First-principles data

compound	space group	case	experiment	theory	remark	result
perovskite lanthanum rhodium oxide	-	-	-	RPBE	-	formation energy -1.95 eV per atom
trigonal RbAg<sub>2</sub>SbS<sub>4</sub>	P3<sub>2</sub>21, No. 154	cell and ions relaxed in r2SCAN+rVV10	-	DFT-HSE06	-	calculated least direct gap 1.85 eV
α-niobium(IV) oxide	-	-	volume 11.59 Å³/atom (diffraction)	PBE+D3	-	volume 11.8 Å³ per atom
C16 Zr2Ni	I4/mcm	-	volume 18.32 Å³/atom (diffraction)	LAK	-	volume 19.4 Å³ per atom
layered lithium cobalt dioxide	R-3m, No. 166	-	formation enthalpy -679.6 kJ/mol (powder, 300 K)	optB88-vdW	-	formation energy -1.75 eV per atom
cubic sodium chlorate	-	-	static permittivity 5.76 (single crystal, constant stress)	DFT-r2SCAN	-	static dielectric constant 5.1
alpha-manganese(II) molybdate	-	-	-	HSE06+D3	D3 may have made this false	calculated band gap 3.59 eV
Ca3WO6	P21/c	-	a = 5.54, b = 5.79 Å (powder XRD, on the paper's own axes)	revTPSS	-	lattice constant a 5.535 Å; lattice constant b 5.832 Å; lattice constant c 9.715 Å; cell angle β 124.49 degrees
rock-salt magnesium monosulfide	-	-	volume 17.61 Å³/atom (diffraction)	RPBE	-	volume 18.4 Å³ per atom
rutile tin(IV) oxide	-	-	volume 11.91 Å³/atom (diffraction)	SCAN	-	volume 12.1 Å³ per atom
B2 cobalt monoaluminide	Pm-3m, No. 221	-	-	optB88-vdW	-	spin moment of Co 0.00 μB
tetragonal iron digermanide (FeGe<sub>2</sub>)	I4/mcm, No. 140	-	-	DFT-PBE	-	formation energy -0.06 eV per atom
cubic uranium trisilicide (USi<sub>3</sub>)	Pm-3m, No. 221	-	formation enthalpy -0.343 eV/atom (298 K)	DFT-PBE	-	formation energy -0.38 eV per atom
1T-nickel ditelluride	-	-	volume 22.94 Å³/atom (diffraction)	PBE+D3	D3 may have made this false	volume 21.8 Å³ per atom
1T-vanadium(IV) selenide	-	-	-	DFT-PBE	in its own antiferromagnetic order	magnetic moment 0.00 μB per atom
zirconium tin carbide MAX phase	P6<sub>3</sub>/mmc, No. 194	-	-	HSE06+D3	-	volume 17.1 Å³ per atom
NaCl-type thorium monosulphide	-	-	formation enthalpy -94.5 kcal/mol (single crystal, 298 K)	HSEsol	-	formation energy -2.08 eV per atom
CeIn3	Pm-3m	-	a = 4.68 Å (AuCu3 type)	PBE0	-	lattice constant a 4.722 Å
rhombohedral chromic fluoride (CrF<sub>3</sub>)	R-3c, No. 167	-	ordered moment 3 μB (rhombohedral VF3 type, for Cr, neutron diffraction)	r²SCAN-L	-	spin moment of Cr 2.34 μB
rock-salt NaCl	Fm-3m, No. 225	-	bulk modulus 24 GPa (rock salt)	PET-OMAD, Reuss's bound at 300 K, on a structure that the potential relaxed and DFT didn't	-	bulk modulus 23 GPa
olivine Tm<sub>2</sub>ZnS<sub>4</sub>	-	single point on the r2SCAN geometry	band gap 3.6 eV (olivine type)	B3LYP	4f levels left out	calculated least direct gap 3.76 eV
pyrite-type manganese ditelluride	-	-	a = 6.94 Å (cP12)	rev-vdW-DF2	-	lattice constant a 6.528 Å
NaCl-type ytterbium(II) selenide	-	-	-	HSE06+D3	-	elastic constant C33 150 GPa; elastic constant C44 29.4 GPa; elastic constant C66 29.4 GPa
Zn4Si2O7(OH)2·H2O	Imm2	-	-	HSEsol	-	calculated band gap 5.19 eV
KTaO3	Pm-3m	-	a = 3.989 Å (perovskite, cubic, 298 K)	AM05	-	lattice constant a 3.990 Å
hcp elemental gadolinium	-	-	a = 3.63 Å (hcp, 298 K)	revPBE	-	lattice constant a 3.691 Å; lattice constant c 5.915 Å
body-centered cubic trisilver phosphate	-	-	a = 6.004 Å (diffraction structure determination)	DFT-PBE	-	lattice constant a 6.106 Å
trigonal EuCd<sub>2</sub>P<sub>2</sub>	P-3m1, No. 164	-	a = 4.325, c = 7.177 Å (trigonal CaAl2Si2-type, 298 K, XRD)	vdW-DF-cx	-	lattice constant a 4.301 Å; lattice constant c 6.939 Å
claudetite (arsenious oxide)	-	-	formation enthalpy -313 kcal/mol for As4O6 (monoclinic, 298 K)	HSEsol	-	formation energy -1.25 eV per atom
EuPd2Si2	I4/mmm	-	-	DFT-HSE06	the same as without the splitting, since it is a metal in HSE06	highest phonon at Γ with LO-TO splitting 331 cm⁻¹
vacancy-ordered double perovskite dicesium tin hexaiodide	-	cell and ions relaxed in r2SCAN+rVV10	-	HLE17	-	calculated band gap 0.38 eV
hexagonal Nd<sub>3</sub>Ni<sub>13</sub>B<sub>2</sub>	P6/mmm, No. 191	-	Debye temperature 285.9 K (from data over 0.3-300 K)	r²SCAN+D4	-	longitudinal speed of sound 5.53 km/s; transverse speed of sound 2.97 km/s; Debye temperature 421 K